First-principles data

According to PBE+D3(BJ)+SOC, wurtzite aluminum arsenide(101̄0) in P6₃mc (3.5 Å slab) has an ionization potential of 5.7 eV. Experimentally, AlAs (F-43m) has an ionisation energy of 6 eV.

At the r²SCAN level, the (112̄0) surface plane of yttrium orthoaluminate (YAlO₃) in R3̄c (10.5 Å slab) shows an electron affinity of 2.1 eV.

According to MACE-MPA-0 (machine-learned potential), InGaAl₂P₄(010) in Cm (5.9 Å slab) has a surface energy of 0.7 J/m².

At the PBEsol level, a sulfur atom occupying an iodine lattice site (4-fold site) in cesium triiodide (CsI₃) in Pnma (on 1 of 24 sublattice sites) shows a net spin moment of the cell of 1 μB and a largest spin moment on one atom of 0.238 μB.

According to HSE06@PBE, MgCdSn₂Si₄O₁₂ in C2 has a theoretical band gap of 4.4 eV.

According to PBEsol, K₃NaTeSO₈ in P3m1 has a density of 3.151 g/cm³, a mean distance to the nearest neighbour of 1.928 Å, a lattice constant a of 5.884 Å, a lattice constant c of 7.523 Å, a mean distance from S to its 4 nearest neighbours of 1.495 Å and a mean distance from Te to its 4 nearest neighbours of 1.828 Å.

At the PBEsol level, In₆GaB₂Al₃Sb₁₂ in P1 shows a density of 5.427 g/cm³, a mean distance to the nearest neighbour of 2.560 Å, a lattice constant a of 8.738 Å, a lattice constant b of 9.783 Å, a lattice constant c of 9.789 Å and a mean distance from Ga to its 4 nearest neighbours of 2.715 Å.

According to GFN1-xTB (tight binding), ordered Sn₀.₅Si₀.₃₇₅Ge₀.₁₂₅ in Cm has a longitudinal speed of sound in a polycrystal of 4.283 km/s, a transverse speed of sound in a polycrystal of 2.056 km/s and an elastic Debye temperature of 228.2 K.

At the PET-OMat-S (machine-learned potential) level, CuGaAl in F-43m shows a longitudinal speed of sound in a polycrystal of 4.800 km/s, a transverse speed of sound in a polycrystal of 2.391 km/s and an elastic Debye temperature of 316.3 K.

According to WC, barium disulfide (BaS₂) in C2/c (remark: doubtful) has a hole mass (harmonic mean over directions) of 1.379 m_e.

According to PBEsol0, a neutral gallium monovacancy (next to 3 La and 6 Mg) in Mg₃La₃TlGa₂ in P3 (27-atom host supercell) (remark: doubtful) has a net spin moment of the cell of 3 μB.

According to LDA, a silicon atom occupying an arsenic lattice site (site 2 of 3) in ordered InP₀.₅As₀.₅ in P3m1 (on 1 of 9 sublattice sites) has a lattice constant a of 4.175 Å, a lattice constant c of 20.69 Å, a mean distance from the doped site to its 4 nearest neighbours of 2.526 Å and a change in volume per atom of -0.313 %.

According to HSE06@PBE, a two-dimensional structure of Si₃H (Cl substitution at the outermost H sites) has an electron affinity of 4.5 eV.

At the LDA level, a neutral vanadium monovacancy in Ag₂GaVTe₄ in I4̄ (32-atom host supercell) shows a net spin moment of the cell of 3.026 μB and a largest spin moment on one atom of 1.302 μB.

At the PBE+D3(BJ) level, CdHgPCl in R3m (remark: without LO-TO splitting) shows a highest zone-center phonon frequency of 288 cm⁻¹.

According to PBE, a sheet of Ga2TeSe (remark: doubtful) has an ionization potential of 5.4 eV.

At the PBE0@PBE level, a sheet of Sb2Se3 in Pnma (2 layers) shows a theoretical band gap of 1.8 eV. When bulk Sb2Se3 (Pnma) is measured, the band gap is 1.2 eV (300 K).

At the PBE level, the (001) surface of Ge in P43212 (3.6 Å film, hydrogen-capped) shows a distance between the film's outermost nuclei other than H of 3.985 Å and a shortest distance between two atoms other than H of 2.474 Å.

At the SCAN level, HfTi₅Cr₂N₈ in I4/mmm (remark: not the ground state) shows a net magnetic moment of 0.1 μB per atom.

At the MACE-MPA-0+D3(BJ) (machine-learned potential) level, a neutral Ti vacancy (5-fold site) in TiO2(B) in C2/m (36-atom cell, O-rich) shows a formation energy of 2.4 eV.

At the PBEsol level, TiTaCo2Si2 in Pmn21 shows a density of states within about 0.4 eV of the Fermi level of 0.642 states/eV per atom.

According to PBE, a neutral cadmium monovacancy (site 1 of 2) in PbCd₂Zn₃Se₆ in Cm (36-atom host supercell) (remark: doubtful) has a net spin moment of the cell of 0.454 μB and a largest spin moment on one atom of 0.042 μB.

At the PBE level, rock-salt hafnium monocarbide(001) (4.6 Å slab) shows a work function of 2.8 eV. When HfC (Fm-3m) is measured, the work function is 4.63 eV.

According to PBE+D3(BJ), the (100) surface of CsLiTeO4 in I-4 (9.1 Å film) (remark: doubtful: it includes the strain energy of another functional's geometry) has a surface energy of 0.4 J/m².

According to rigid-ion Morse (force field), magnesium orthogermanate (Mg₂GeO₄) in I4̄2d has a bulk modulus of 104 GPa. When Mg2GeO4 (Pnma) is measured, the bulk modulus is 120 GPa (Brillouin spectroscopy).

According to LDA, Y₃In₃Al₂N₈ in Cm has a formation energy of -1.1 eV per atom.

At the HSEsol level, a two-dimensional structure of GeSb₂Se₂Te₂ in R3m (1L) (remark: doubtful) shows an ionization potential of 5.1 eV.

According to PBE, GaAl₂P₃(112̄0) in P3m1 (7.8 Å slab) has a theoretical band gap of 1.4 eV.

At the rev-vdW-DF2 level, a two-dimensional structure of 1T-titanium diselenide (3 layers thick) shows a density of states within about 0.2 eV of the Fermi level of 0.288 states/eV per atom.

According to rev-vdW-DF2, a two-dimensional structure of boron nitride (BN) in P6̄m2 (5 layers thick) has an ionization potential of 5.9 eV.

According to PBE, a neutral Au vacancy in YAuO2 in P63/mmc (under -1.5% of biaxial strain in the (0001) plane, 32-atom cell) has a mean outward shift of the defect site's first shell of neighbours of 0.137 Å and a largest shift of a host atom of 0.137 Å.

According to PBE, Hf₄Zr₄SiCN₆ in P2/m has a mean distance from C to its 6 nearest neighbours of 2.368 Å and a mean distance from Si to its 6 nearest neighbours of 2.530 Å.